Simulation summary

At the r2SCAN level, cubic Pb₄Na₁₅ [I4̄3d] (remark: the magnetic order is undecided) shows a magnetic moment of 0.0 μB per atom.
At the r2SCAN level, Hf2Co [Fd-3m] shows an atomic volume of 18 Å3/atom.
At the r2SCAN level, tetragonal TaHfTe [P4/nmm] shows a magnetic moment of 0.0 μB per atom.
At the r²SCAN+rVV10 level, monoclinic TaHfSe₄ [C2/m] shows a modulus of rigidity (G) of 28 GPa and a modulus of elasticity of 69 GPa.
According to HSE06, cubic TiCu₃LiTe₄ [P4̄3m] has a theoretical band gap E_g of 1.7 eV. Experiment gives it a band gap of 1.34 eV (powder, diffuse reflectance).
At the HSE06 level, tetragonal NaCsSe [P4/nmm] shows a theoretical band gap E_g of 3.1 eV.
At the HSE06+D3 level, orthorhombic Dy₂S₃ (dysprosium(III) sulfide) [Pnma] shows an atomic volume of 20 Å3/atom. Experiment gives it a volume of 21.38 Å³/atom (diffraction).
According to r2SCAN, the (13-1) surface of Zr2Ni7 [C2/m] (no spin) has a workfunction of 4.1 eV.
At the r2SCAN level, rhombohedral In₄Ra₃O₉ (022̄7) [R3̄m] (remark: may be polar) shows a surface energy of 1.0 J/m².
At the r2SCAN level, Mg2CdZn2S5 [Cmc21] shows an atomic volume of 22 Å3/atom.
At the r2SCAN level, monoclinic BeLa₂BaO₅ [P2₁/c] shows an E_f of -3.4 eV per atom.
At the r2SCAN level, monoclinic Pd₅Li₇ [C2/m] shows an atomic volume of 14 Å3/atom.
At the r²SCAN+rVV10 level, monoclinic Mg₃Se₂S (331̄) [Cc] shows a surface energy of 0.7 J/m².
At the r2SCAN level, tetragonal Zn₄AuZr [I4̄m2] shows a bulk modulus K of 113 GPa.
At the r²SCAN+rVV10 level, monoclinic Ga₂Te₃ (gallium(III) telluride) [Cc] shows an atomic volume of 31 Å3/atom.
According to r2SCAN, tetragonal WHf₂Si₂ [P4/mbm] has a magnetic moment of 0.0 μB per atom.
According to r2SCAN, orthorhombic Ru₂Ta (110) [Pnma] has a surface energy of 3.0 J/m².
According to the study of adsorption in HSE06 (starting from r²SCAN's structures), the (31-1) surface of Ti2Nb2C3 [C2/m] has a Cl adsorption energy (HSE06) of -2.208 eV.
At the r2SCAN level, Ca3Al8MoO16 [P1] shows an atomic volume of 10 Å3/atom.
At the r²SCAN+U level, CaTi2O4-type iron(II,III) oxide shows a bulk modulus K of 197 GPa. Measurements on Fe3O4 (magnetite, inverse spinel, Fd-3m) find a bulk modulus of 185.7 GPa (single crystal, adiabatic, GHz ultrasonic interferometry).
At the r2SCAN level, NbNiGe [Pnma] shows an E_f of -0.5 eV per atom.
According to r2SCAN, ilmenite-type cadmium titanate has an E_f of -2.6 eV per atom. In the lab, CdTiO3 (R-3) shows a formation enthalpy of -1231 kJ/mol (298 K, Barin's thermochemical tables).
At the r2SCAN level, trigonal CdMg₅S₆ [P31m] shows a theoretical density of 2.55 g cm⁻³, a formation energy with respect to competing phases of 19 meV atom⁻¹ and a crystal binding energy relative to isolated atoms of 3.79 eV per atom.
At the r²SCAN+rVV10 level, Hf3GeO8 [I-42m] shows a surface energy γ of the lowest-energy face in its most stable termination of 1.56 J/m².